formula & symmetry & system & observed & theory & remark & volume [Å³/atom] \\
\hline
orthorhombic Au2RbPSe4 & I222 & - & - & HSE06 hybrid DFT & - & 30.9 \\
BaVAsO6 & P-31m & - & - & DFT (PBEsol) & - & 13.6 \\
D022 niobium trialuminide & - & - & - & HSE06 hybrid DFT & - & 15.7 \\
monoclinic PtPdFe2Te8 & C2/m & - & - & PET-OMat-S (machine-learned potential) & - & 24.5 \\
rhombohedral Sn5STe4 & R-3m & - & - & r2SCAN meta-GGA & - & 30.6 \\
HfZrVTe6 & Cm & spins alternating (110) planes & - & r2SCAN+D3(BJ) & - & 29.2 \\
orthorhombic CdCaBaAs2 & Cmc2_1 & - & - & DFT (PBEsol) & - & 27.5 \\
cubic SnCuAgY & F-43m & - & - & DFT-LDA & - & 18.4 \\
triclinic Pt8SeS7 & P1 & uniaxially strained by +1.6% along [010] & - & GFN1-xTB (tight binding) & - & 18.0 \\
rhombohedral Ge5Si5C4 & R3m & 8 GPa & - & DFT (PBEsol) & - & 13.8 \\
tetragonal Ir6CrHf & P4/mmm & - & - & r2SCAN meta-GGA & doubtful & 14.6 \\
tetragonal V5S4 & I4/m & - & volume 14.47 Å³/atom (diffraction) & r2SCAN meta-GGA & - & 14.1 \\
tetragonal CuPd5Ti2 & I4/mmm & - & - & GAM & - & 15.4 \\
monoclinic K4CuAgSbBi & Cm & uniaxially strained by +1% along [001] & - & r2SCAN meta-GGA & - & 34.3 \\
tetragonal Al4Ni5W & P4/mmm & biaxially strained by +1.5% in the (001) plane & - & r2SCAN meta-GGA & - & 12.1 \\
tetragonal scheelite bismuth vanadium tetraoxide & I4_1/a & - & BiVO4 (Pbcn): volume 13.51 Å³/atom (diffraction) & SCAN & - & 12.7 \\
triclinic VTi2Te4 & P-1 & - & - & PET-OMat-S (machine-learned potential) & - & 24.1 \\
tetragonal AlCd4Hf5 & P4/mmm & biaxially strained by +1.5% in the (001) plane & - & r2SCAN meta-GGA & - & 20.5 \\
Co3Ni & P-6m2 & +1% biaxial strain in the (0001) plane & - & PET-OMat-S (machine-learned potential) & - & 10.9 \\
cubic titanium disulphide & - & uniaxially strained by -1.6% along [001] & unstrained TiS2 (C2/m): volume 39.12 Å³/atom (diffraction) & r2SCAN meta-GGA & - & 19.5 \\
trigonal Cd3BeZn2Se6 & P3m1 & - & - & PET-MAD-S 1.6 (machine-learned potential) & - & 24.7 \\
AgAuCu4 & C2/m & -0.5% uniaxial strain along [010] & - & EAM (force field) & - & 13.9 \\
rhombohedral NdRbS2 & R-3m & - & volume 29.06 Å³/atom (293 K, diffraction) & CHGNet 0.3.0 (machine-learned potential) & - & 30.0 \\
rhombohedral SnMg3Se2Te2 & R3m & biaxially strained by -2.4% in the (11-20) plane & - & r2SCAN meta-GGA & - & 24.3 \\
monoclinic HgCu2SiSeS2Te & Cm & - & - & r2SCAN meta-GGA & - & 22.2 \\
orthorhombic GaSeS & Pmna & - & - & PET-MAD-S 1.6 (machine-learned potential) & - & 24.1 \\
monoclinic Ga3In2P5 & Cm & - & - & DFT (PBEsol) & - & 22.1 \\
orthorhombic Al6AgCoRu2 & Amm2 & 20 GPa & - & DFT (PBEsol) & - & 12.4 \\
tetragonal Fe3Ta2Ti & P4/mmm & - & - & DFT-LDA & - & 13.0 \\
orthorhombic Ga3Ru8V4Si & Pmmm & uniaxially strained by -1% along [010] & - & DFT (PBEsol) & - & 13.1 \\
orthorhombic PtLu2 & Pnma & - & - & DFT (PBEsol) & - & 22.5 \\
CoIrPt4 & Cmmm & - & - & DFT (PBEsol) & - & 14.2 \\